HSE06 predicts that Sr2CdTeO6 in Fm-3m (using the Ba2CdTeO6 cell parameters) has a theoretical minimum vertical band gap of 2.813 eV. In experiments on unstrained Sr2CdTeO6 (P21/c), the band gap is 3.8 eV (powder, diffuse reflectance).

r2SCAN+rVV10 predicts that CdI2-type SiS2 in P-3m1 has a theoretical minimum vertical band gap of 2.317 eV.